With r2SCAN+D3(BJ), we obtain for monoclinic In2Ga2S3Se in Cm, monoclinic (+1% biaxial strain parallel to (100)) (remark: without LO-TO splitting) a top zone-centre optical mode of 334 cm⁻¹.
Calculations on cubic Pd-Al compound PdAl2 in Fm-3m, cubic with DFT (r2SCAN) (remark: without LO-TO splitting) yield a top zone-centre optical mode of 281 cm⁻¹.
Calculations on orthorhombic Y-Ni-Ga compound Y2Ni2Ga in Immm, orthorhombic (+0.75% biaxial strain parallel to (001)) with DFT (r2SCAN) (remark: without LO-TO splitting) yield a top zone-centre optical mode of 195 cm⁻¹.
With DFT (PBEsol), we obtain for hexagonal molybdenum mononitride (MoN) in P6_3/mmc, hexagonal (-2.4% biaxial strain parallel to (11-20)) (remark: without LO-TO splitting) a top zone-centre optical mode of 662 cm⁻¹.
With DFT (PBEsol), we obtain for tetragonal CaC4Se4 in I4_1/amd, tetragonal (remark: without LO-TO splitting) a top zone-centre optical mode of 2089 cm⁻¹.
Experiment gives unstrained HfO2 (P21/c) a highest zone-centre phonon of 773 cm⁻¹ (Raman scattering). With DFT (r2SCAN), we obtain for tetragonal hafnium oxide (-3.6% biaxial strain parallel to (001)) (remark: without LO-TO splitting) a top zone-centre optical mode of 766 cm⁻¹.
Calculations on trigonal In2CCl2 in P-3m1, trigonal with DFT (r2SCAN) (remark: without LO-TO splitting) yield a top zone-centre optical mode of 475 cm⁻¹.
Calculations on tetragonal molybdenum monoarsenide (MoAs) in P4/nmm, tetragonal with DFT (r2SCAN) (remark: without LO-TO splitting) yield a top zone-centre optical mode of 262 cm⁻¹.
Calculations on trigonal LiGaSbH in P3m1, trigonal with DFT (PBEsol) (remark: without LO-TO splitting) yield a top zone-centre optical mode of 1578 cm⁻¹.
Calculations on orthorhombic HgZn2SSe2 in Imm2, orthorhombic with DFT (PBEsol) (remark: without LO-TO splitting) yield a top zone-centre optical mode of 274 cm⁻¹.
Calculations on rhombohedral InAl3AsP3 in R3m, rhombohedral with DFT (r2SCAN) (remark: without LO-TO splitting) yield a top zone-centre optical mode of 460 cm⁻¹.
Calculations on monoclinic In2Al2N3P in Cm, monoclinic (under uniaxial strain of +1% in the [001] direction) with DFT (r2SCAN) (remark: without LO-TO splitting) yield a top zone-centre optical mode of 683 cm⁻¹.
With DFT (PBEsol), we obtain for monoclinic ordered Sn0.25Si0.25Ge0.5 in Pm, monoclinic (under uniaxial strain of +1% in the [010] direction) (remark: without LO-TO splitting) a top zone-centre optical mode of 374 cm⁻¹.
With DFT (PBEsol), we obtain for tetragonal Zr-W-Pt compound Zr6WPt in I4/mmm, tetragonal (remark: without LO-TO splitting) a top zone-centre optical mode of 201 cm⁻¹.
With DFT (r2SCAN), we obtain for rhombohedral MgZn4Se2Te3 in R3m, rhombohedral (remark: without LO-TO splitting) a top zone-centre optical mode of 304 cm⁻¹.
With MACE-MPA-0 (machine-learned potential), we obtain for rhombohedral La-Ni-Zn compound La2NiZn in R3m, rhombohedral (remark: doubtful: it relaxed to a cell whose proportions differ from the given one's by over 8%; without LO-TO splitting) a top zone-centre optical mode of 154 cm⁻¹.
Calculations on Ga2Al3P5 in R3m (at 1 GPa) with DFT (r2SCAN) (remark: without LO-TO splitting) yield a top zone-centre optical mode of 477 cm⁻¹.
Calculations on tetragonal hafnium tin antimonide Hf2SnSb3 in P-4m2, tetragonal (+1.5% biaxial strain parallel to (100)) with DFT (PBEsol) (remark: without LO-TO splitting) yield a top zone-centre optical mode of 202 cm⁻¹.
Calculations on trigonal thallium indium molybdenum oxide TlInMo2O8 in P-3m1, trigonal with DFT (PBEsol) (remark: without LO-TO splitting) yield a top zone-centre optical mode of 963 cm⁻¹.
Calculations on tetragonal Ti2W2GeSi in P4mm, tetragonal with MACE-MPA-0 (machine-learned potential) (remark: without LO-TO splitting) yield a top zone-centre optical mode of 366 cm⁻¹.
Calculations on orthorhombic cesium nickel selenide Cs2Ni3Se4 in Fmmm, orthorhombic with DFT (PBEsol) (remark: without LO-TO splitting) yield a top zone-centre optical mode of 308 cm⁻¹.
With DFT (PBEsol), we obtain for orthorhombic titanium tantalum silicide TiTaSi2 in Immm, orthorhombic (remark: without LO-TO splitting) a top zone-centre optical mode of 387 cm⁻¹.
Calculations on trigonal ZrSn3S7Se in P3m1, trigonal (applied [11-20]–[1-100] shear of +3.38%) with HSE06+D3(BJ) (remark: without LO-TO splitting) yield a top zone-centre optical mode of 373 cm⁻¹.
With PET-MAD-S 1.6+D3(BJ) (machine-learned potential), we obtain for orthorhombic potassium mercury indium selenide KHg2InSe4 in I222, orthorhombic (remark: without LO-TO splitting) a top zone-centre optical mode of 242 cm⁻¹.
Calculations on rhombohedral Al4BSb5 in R3m, rhombohedral with PET-MAD-S 1.6 (machine-learned potential) (remark: without LO-TO splitting) yield a top zone-centre optical mode of 527 cm⁻¹.
With MACE-MPA-0 (machine-learned potential), we obtain for Mo2Co3Ni in P-6m2 (remark: without LO-TO splitting) a top zone-centre optical mode of 222 cm⁻¹.
With DFT (PBEsol), we obtain for rhombohedral magnesium chromium bromide MgCrBr6 in R-3, rhombohedral (remark: without LO-TO splitting) a top zone-centre optical mode of 255 cm⁻¹.
Calculations on CaCdGe in P4/nmm with DFT (PBEsol) (remark: without LO-TO splitting) yield a top zone-centre optical mode of 186 cm⁻¹.
With PET-MAD-S 1.6 (machine-learned potential), we obtain for trigonal Ga6As5Sb in P3m1, trigonal (remark: without LO-TO splitting) a top zone-centre optical mode of 273 cm⁻¹.
Calculations on Ag2CdPbS2Se2 in Fmm2 with DFT (PBEsol) (remark: without LO-TO splitting) yield a top zone-centre optical mode of 265 cm⁻¹.
With DFT (PBEsol), we obtain for trigonal PbHgSeTe in P3m1, trigonal (remark: without LO-TO splitting) a top zone-centre optical mode of 162 cm⁻¹.
Calculations on orthorhombic copper tin telluride Cu2SnTe3 in Imm2, orthorhombic (-0.8% biaxial strain parallel to (001)) with DFT (PBEsol) (remark: without LO-TO splitting) yield a top zone-centre optical mode of 186 cm⁻¹.